Simulation summary

InAl5SbAs5 (space group Pmm2, #25) | DFT (r2SCAN) | average volume per atom: 25 Å3/atom
LuVNO (space group P4/mmm, #123), +4.5% (001) biaxial strain | DFT (r2SCAN) | magnetization M: 0.0 Bohr magnetons per atom
Mg4CuGa (space group I422) | PET-OMAD-S (machine-learned potential) | polycrystalline shear modulus in the Voigt-Reuss-Hill approximation: 21.90 GPa | isotropic Young's modulus in the Voigt–Reuss–Hill (VRH) scheme: 57.58 GPa | C11: 69.62 GPa | C12: 45.42 GPa | C13: 37.66 GPa | C33: 86.10 GPa
Zr2Pt2GaAl (space group P-6m2), +6.75% shear strain between [1-100] and [0001] | DFT (r2SCAN) (remark: doubtful) | distance from zirconium to the closest atom in its first coordination shell: 2.888 angstrom
Ge3S4Se2, 2D form, lattice fixed to that of Sn3S4Se2 | DFT (PBEsol) | direction-averaged hole mass mh (harmonic mean): 0.378 m₀
CsAg2P (space group I41/amd, #141), lattice fixed to that of CsAu2P | hybrid DFT (HSE06) | computed electronic band gap: 1.8 eV
TaVSi3C5 (space group Cm) | DFT (r2SCAN) | density of states within about 0.2 eV of the Fermi energy: 0.272 states/eV per atom | spin polarisation of the electronic states near the Fermi level: 54.58 % | maximum local spin moment: 0.600 μB
Zn6Hg2S6TeSe (space group Imm2), +1.6% biaxial strain in the (001) plane | hybrid DFT (HSE06) | computed electronic band gap: 1.7 eV
L12 Fe3Ga (space group Pm-3m, #221) | DFT (PBEsol) | average volume per atom: 12 Å3/atom [experimental value: volume 12.67 Å³/atom (diffraction)]
TaRh5 (space group Cmmm, #65), -0.5% (010) biaxial strain | DFT (PBEsol) | density of states within about 0.2 eV of the Fermi energy: 0.806 states/eV per atom | total energy per atom referenced to zero strain: 1.013 meV/atom | average in-plane stress (tensile positive): -2.335 GPa
VW3Se6Te2 (space group P-6m2, #187) | mBEEF (remark: doubtful: the average over energy may be far from the value at the Fermi level itself, and can even change the other way) | density of states within about 0.4 eV of the Fermi energy: 0.118 states/eV per atom
HoIn2O4Cl (space group P4/mmm, #123), lattice fixed to that of HoBi2O4Cl | DFT (r2SCAN) | magnetization M: 0.5 Bohr magnetons per atom